Computed values

Ta2O5 [No. 59] by HSE -> calculated Eg^dir 4.52 eV [experiment: Ta2O5 (Amm2): band gap 4.0 eV (powder, diffuse reflectance)]
iridarsenite (IrAs2) [No. 14] by HSE -> calculated Eg^dir 1.61 eV, calculated fundamental gap including spin–orbit effects 1.34 eV [experiment: optical gap 1.0 eV (arsenopyrite type, powder, 298 K, approximate value, diffuse reflectance)]
As [No. 166], nonmagnetic calculation by r²SCAN -> calculated Eg^dir 1.26 eV [experiment: As (Cmce): band gap 0.29 eV (quoted from a scanning tunnelling study)]
2H-MoSe2 by HSE -> calculated Eg^dir 1.91 eV, calculated fundamental gap including spin–orbit effects 1.39 eV [experiment: smallest direct gap 1.54 eV (spectroscopic ellipsometry), band gap 1.09 eV (indirect, bulk)]
HfV2O6 [No. 60] by HSEsol -> calculated Eg^dir 1.97 eV, density 7.03 g/cc, signed distance to the hull of all other phases (positive above) 9 meV per atom
SnIrSe [No. 4] by HSE -> calculated Eg^dir 1.31 eV, calculated fundamental gap including spin–orbit effects 1.12 eV
KCaI3 [Cmcm] by HSE -> calculated Eg^dir 4.80 eV
weberite-type Na2ZnGaF7 by HSE -> calculated Eg^dir 6.44 eV